Simulation summary

[r2SCAN] TiMoAl4 (Amm2), Si substituting for Al (site 3 of 4), 1 in 24: N(E) within ~0.4 eV of E_F = 0.552 states/eV per atom
[LDA] Mo1 Te2, neutral vacant Mo site in a sheet, 36 atoms/cell: work function φ = 4.73 eV
[PET-OMat-S (machine-learned potential)] monoclinic Ge2 Ni1 Ru1 (P2_1): lowest Γ-point phonon frequency excluding acoustic modes (imaginary reported as negative) = 103.8 cm^-1
[PBE] NiSnAs2 (R3m): N(E) within ~0.2 eV of E_F = 0.629 states/eV per atom, mean Fermi velocity ⟨v_F⟩ = 5.135 10⁵ m/s
[PBE0@PBE] monoclinic As6 Ga5 In1 (Cm), (010) slab, 12.2 Å thick film: E_vac − E_CBM = 3.50 eV
[PBEsol] MnP-type PdGe (Pnma): ρ = 9.399 g/cm3, ⟨d_NN⟩ = 2.487 Å, a = 5.765 Å, cell parameter along the b axis = 3.528 Å, length of lattice vector c = 6.221 Å, average distance from Pd to its 10 nearest neighbors = 2.723 Å; vs expt.: a = 5.8, b = 3.5 Å (powder, X-ray diffraction, on the paper's own axes)
[PBEsol] luzonite-type InGa3As4, Zn incorporated on the Ga sublattice, 1 out of 12 (remark: doubtful): ΔE_sub = 0.54 eV
[PBEsol] rhombohedral Al3 Ga1 O6 (R3), neutral antisite Al on the Ga sublattice, 40-site supercell, all Δμ = 0 relative to the elemental phases: formation energy = -2.95 eV
[PBE0@PBE] tetragonal As1 Be1 Li1 (P4/nmm), (001) slab, 12.1 Å thick film: ionization energy = 3.84 eV
[PET-OMat-S (machine-learned potential)] ZrSiO4 (I-4m2): atomic volume = 11.7 Å³ per atom; vs expt.: ZrSiO4 (I41/amd): volume = 10.94 Å³/atom (diffraction)
[rigid-ion Morse (force field)] tetragonal Ge1 O4 Ti1 (P-42_1m), (100) slab, 6.8 Å thick film: surface energy = 1.94 J/m^2
[r²SCAN+rVV10] B2O3 (R-3c), sheet, 2 layers: ⟨d_NN⟩ = 1.367 Å, distance between the outermost atomic planes = 3.031 Å, average spacing between adjacent layers = 3.012 Å
[HSE06@PBE] α-Li3N, (10-10) slab, 15.6 Å thick film: computed band-gap energy = 1.87 eV; vs expt.: bulk Li3N (P6/mmm): band gap = 2.2 eV (300 K)
[LDA] As1 In1, film with its surfaces parallel to the (110) planes, ca. 9 Å thick: ionization energy = 5.07 eV
[r2SCAN] Si6C5Ge (Pmm2): a = 3.126 Å, cell parameter along the b axis = 9.853 Å, length of lattice vector c = 4.531 Å
[r2SCAN] rhombohedral Cd1 Hg1 S1 Se1 (R3m), (11-20) slab, 6.4 Å thick film: E_vac − E_CBM = 4.38 eV
[r²SCAN+D3(BJ)-ATM] monoclinic Nb1 O8 Sc1 Ta1 Y1 (P2): atomic volume = 12.0 Å³ per atom
[PBEsol] monoclinic Co1 Ni1 Si2 (P2_1), (100) slab, 8.8 Å thick film: surface energy = 2.31 J/m^2
[LDA] beta-Si3N4 (P63/m), S substituting for N (site 2 of 2), 1 in 16: computed widest gap in the density of states around E_F = 1.864 eV, computed electronic gap between occupied and empty levels = 0.167 eV; vs expt.: undoped Si3N4 (amorphous): band gap = 5.0 eV (approximate value)
[PBEsol] monoclinic CoAs2: minimum interatomic distance = 2.289 Å
[r2SCAN] η-AuSn4 (Ccce), (001) slab, 12.9 Å thick film (remark: doubtful: it includes the strain energy of another functional's geometry): surface energy = 0.48 J/m^2
[PW91] trigonal Li2 N2 Sn1 (P-3m1), (10-11) slab, 7.6 Å thick film: computed minimum direct band gap = 1.240 eV
[CHGNet 0.3.0 (machine-learned potential)] orthorhombic Nb1 O8 Ta2 V1 (Cmm2): polycrystalline shear modulus in the Voigt-Reuss-Hill approximation = 45.53 GPa, E_VRH = 125.2 GPa, isotropic Poisson ratio (VRH) = 0.375, longitudinal sound velocity v_l (polycrystalline) = 5.599 km/s, speed of sound (shear waves, polycrystal) = 2.507 km/s, Debye temperature (elastic) = 366.7 K
[PBE+D3(BJ)] triclinic Br2 Cl6 Hf1 Zr1 (P1): formation energy per atom = -1.86 eV/atom